DFT results

crystal & space group & functional & remark & result & measured \\
\hline
Ca₂TaMoO₆ & C2/m & HSE06 & - & magnitude of the largest Mo magnetic moment within atomic spheres 1.65 Bohr magnetons & - \\
LiBiCoF6 & P-31c & HSE06 & - & magnitude of the largest Co magnetic moment within atomic spheres 2.65 Bohr magnetons & - \\
CeCu3Mn4O12 & Im-3 & HSE06 & - & magnitude of the largest Mn magnetic moment within atomic spheres 3.12 Bohr magnetons; magnitude of the largest Cu magnetic moment within atomic spheres 0.72 Bohr magnetons & - \\
Ba₅Bi₃O₁₁ & Amm2 & HSE06 & - & magnitude of the largest O magnetic moment within atomic spheres 0.20 Bohr magnetons & - \\
CuMg₁₄FeO₁₆ & Pmmm & HSE06 & - & magnitude of the largest Fe magnetic moment within atomic spheres 3.67 Bohr magnetons; magnitude of the largest Cu magnetic moment within atomic spheres 0.48 Bohr magnetons; magnitude of the largest O magnetic moment within atomic spheres 0.13 Bohr magnetons & - \\
CeSm₂YN₄ & P2/m & HSE06 & 4f moments left out & magnitude of the largest Ce magnetic moment within atomic spheres 0.74 Bohr magnetons & - \\
Pd₃VSe₄ & P-43m & HSE06 & - & magnitude of the largest V magnetic moment within atomic spheres 0.45 Bohr magnetons; magnitude of the largest Pd magnetic moment within atomic spheres 0.26 Bohr magnetons & - \\
CaNiGe2O6 & P21/c & HSE06 & - & magnitude of the largest Ni magnetic moment within atomic spheres 1.71 Bohr magnetons & CaNiGe2O6 (C2/c): ordered moment 2.09 μB (for Ni, 1.4 K, neutron powder diffraction) \\
Rb2USCl5 & I4mm & HSE06 & - & magnitude of the largest U magnetic moment within atomic spheres 1.08 Bohr magnetons; magnitude of the largest S magnetic moment within atomic spheres 0.10 Bohr magnetons & - \\
TlBiMnCl₆ & P-31c & HSE06 & - & magnitude of the largest Mn magnetic moment within atomic spheres 4.51 Bohr magnetons & - \\
Bi2NiMnO6 & P21/c & HSE06 & - & magnitude of the largest Mn magnetic moment within atomic spheres 2.72 Bohr magnetons; magnitude of the largest Ni magnetic moment within atomic spheres 1.69 Bohr magnetons & - \\
VOF₂ & Cc & HSE06 & - & magnitude of the largest V magnetic moment within atomic spheres 0.74 Bohr magnetons; magnitude of the largest O magnetic moment within atomic spheres 0.12 Bohr magnetons & - \\
Ba₅Sb₂ & C2/c & HSE06 & - & magnitude of the largest Ba magnetic moment within atomic spheres 0.12 Bohr magnetons & - \\
Cu₂O₂F & I4/mmm & HSE06 & - & magnitude of the largest Cu magnetic moment within atomic spheres 0.91 Bohr magnetons; magnitude of the largest F magnetic moment within atomic spheres 0.20 Bohr magnetons & - \\
Cs2K4Fe2O5 & C2/m & HSE06 & - & magnitude of the largest Fe magnetic moment within atomic spheres 3.24 Bohr magnetons; magnitude of the largest O magnetic moment within atomic spheres 0.14 Bohr magnetons & - \\
Rb₂VPoSe₂ & C2/m & HSE06 & - & magnitude of the largest V magnetic moment within atomic spheres 0.85 Bohr magnetons & - \\
Ba4Mn3ZrO12 & R-3m & HSE06 & - & magnitude of the largest Mn magnetic moment within atomic spheres 2.60 Bohr magnetons & - \\
α-MnB₂O₄ & - & HSE06 & - & magnitude of the largest Mn magnetic moment within atomic spheres 4.24 Bohr magnetons & - \\
Tl2UOF5 & I4mm & HSE06 & - & magnitude of the largest U magnetic moment within atomic spheres 0.77 Bohr magnetons & - \\
Ba₃Y₂TcO₉ & P-3m1 & HSE06 & - & magnitude of the largest Tc magnetic moment within atomic spheres 0.54 Bohr magnetons & - \\
Ba3BiSc2O9 & P-3m1 & HSE06 & - & magnitude of the largest O magnetic moment within atomic spheres 0.30 Bohr magnetons & - \\
Mg₃₀ZnCrO₃₂ & P4/mmm & HSE06 & - & magnitude of the largest Cr magnetic moment within atomic spheres 3.15 Bohr magnetons & - \\
ScSe & P-6m2 & HSE06 & - & magnitude of the largest Sc magnetic moment within atomic spheres 0.48 Bohr magnetons & - \\
RbNa₂MnCl₆ & P1 & HSE06 & - & magnitude of the largest Mn magnetic moment within atomic spheres 3.77 Bohr magnetons & - \\
Ba4Ir6O19 & I23 & HSE06 & - & magnitude of the largest Ir magnetic moment within atomic spheres 0.77 Bohr magnetons; magnitude of the largest O magnetic moment within atomic spheres 0.23 Bohr magnetons & - \\
Sr₂MgSbO₆ & Fm-3m & HSE06 & - & magnitude of the largest O magnetic moment within atomic spheres 0.17 Bohr magnetons & - \\
Rb₂CaZn₃F₁₂ & R-3m & HSE06 & - & magnitude of the largest Zn magnetic moment within atomic spheres 0.21 Bohr magnetons; magnitude of the largest F magnetic moment within atomic spheres 0.14 Bohr magnetons & - \\
Na3Tl2NiO6 & C2/m & HSE06 & - & magnitude of the largest Ni magnetic moment within atomic spheres 0.95 Bohr magnetons & - \\
NaMnBr₅ & P-1 & HSE06 & - & magnitude of the largest Mn magnetic moment within atomic spheres 3.91 Bohr magnetons; magnitude of the largest Br magnetic moment within atomic spheres 0.33 Bohr magnetons & - \\
CaNiVO(PO₄)₂ & Pnma & HSE06 & - & magnitude of the largest Ni magnetic moment within atomic spheres 1.72 Bohr magnetons; magnitude of the largest V magnetic moment within atomic spheres 0.77 Bohr magnetons & - \\
KNi(SO₄)₂ & P-3 & HSE06 & - & magnitude of the largest Ni magnetic moment within atomic spheres 1.21 Bohr magnetons & - \\
Na2YTiS4 & P2/m & HSE06 & - & magnitude of the largest Ti magnetic moment within atomic spheres 0.85 Bohr magnetons & - \\